Task: estimate the MACE-MPA-0 (machine-learned potential) result for TlGaPAs (I-4m2).
Answer: volume 25.7 Å³/atom

Task: estimate the PBE+D3(BJ) result for B7 N8 Sc1 (Imm2, orthorhombic).
Answer: volume 9.5 Å³/atom

Task: estimate the GGA-PBE result for Ba2 Li1 O6 Os1 (Fm-3m, cubic) (under biaxial strain of -0.75% in the (111) plane).
Answer: volume 13.6 Å³/atom
As measured, unstrained Ba2 Li1 O6 Os1 (Fm-3m) has a volume of 13.31 Å³/atom (diffraction).

Q: What does GGA-PBEsol give for Al3 As2 P1 (I-4m2, tetragonal)?
A: The volume is 22.1 Å³/atom.

Q: What does r²SCAN+D3(BJ) give for rocksalt BaSe (at a pressure of 0.5 GPa)?
A: The volume is 36.1 Å³/atom.
As measured, BaSe (Fm-3m) at ambient pressure has a volume of 35.94 Å³/atom (diffraction).

Task: estimate the SevenNet-0 (machine-learned potential) result for As3 Ga2 In2 P1 (Cm, monoclinic).
Answer: volume 25.9 Å³/atom

Task: estimate the optB88-vdW result for Ta3Si3CGe5 (P3m1).
Answer: volume 20.6 Å³/atom

Task: estimate the bond-order (force field) result for Cd2 Se1 Te1 (R3m, rhombohedral) (under biaxial strain of +2% in the (0001) plane).
Answer: volume 31.4 Å³/atom

Q: What does r²SCAN give for H5 Li1 Na4 (I4/mmm, tetragonal)?
A: The volume is 12.8 Å³/atom.

Task: estimate the GGA-PBE result for Hg2 S1 Sn2 Te3 (Pmmm, orthorhombic).
Answer: volume 29.4 Å³/atom

Q: What does SevenNet-l3i5+D3(BJ) (machine-learned potential) give for Br4 Cu1 Ga1 (C2/m, monoclinic) (-0.5% [010] uniaxial strain)?
A: The volume is 25.0 Å³/atom.

Task: estimate the PBE+rVV10L result for WSSe (P-3m1).
Answer: volume 19.6 Å³/atom

Q: What does PET-MAD-S 1.6 (machine-learned potential) give for BaLaAu10 (Pmmm)?
A: The volume is 21.9 Å³/atom.

Q: What does revTPSS give for β-NbRu?
A: The volume is 15.6 Å³/atom.
As measured, it has a volume of 16.14 Å³/atom (diffraction).

Q: What does AM05 give for Cd1 O2 Zn1 (P3m1, trigonal) (at a pressure of 10 GPa)?
A: The volume is 13.0 Å³/atom.

Q: What does SevenNet-l3i5 (machine-learned potential) give for Hf2TiMoO8 (P2/m)?
A: The volume is 12.1 Å³/atom.

Q: What does PET-OMat-S (machine-learned potential) give for Cl6 Na3 Y1 (R-3, rhombohedral)?
A: The volume is 27.6 Å³/atom.
Measurements on Cl6 Na3 Y1 (P21/c) find a volume of 25.23 Å³/atom (293 K, diffraction).

Q: What does vdW-DF-cx give for As2 Cl2 Fe1 Nb1 (P-6m2, hexagonal) (under biaxial strain of +1% in the (0001) plane)?
A: The volume is 18.3 Å³/atom.

Task: estimate the revPBE result for Ca1 O6 Pb1 Ti2 (P4/mmm, tetragonal).
Answer: volume 12.3 Å³/atom

Task: estimate the LDA result for gamma-Cu3Sn.
Answer: volume 13.5 Å³/atom
Measurements on Cu3Sn (Cmcm) find a volume of 14.29 Å³/atom (293 K, diffraction).

Q: What does PET-OMAD-S (machine-learned potential) give for Ba1 Cu2 Se4 Sn1 (Ama2, orthorhombic) (under biaxial strain of -2.4% in the (100) plane)?
A: The volume is 25.0 Å³/atom.
In the lab, unstrained Ba1 Cu2 Se4 Sn1 (Ama2) shows a volume of 26.37 Å³/atom (298 K, diffraction).

Task: estimate the MACE-MPA-0 (machine-learned potential) result for Ge5 N8 Si1 (Pm, monoclinic).
Answer: volume 12.3 Å³/atom

Q: What does SevenNet-0 (machine-learned potential) give for Au1 Fe1 O1 Se1 (Cmme, orthorhombic)?
A: The volume is 20.5 Å³/atom.

Q: What does GGA-PBEsol give for Ag2Ga3Al3 (P-4m2)?
A: The volume is 16.9 Å³/atom.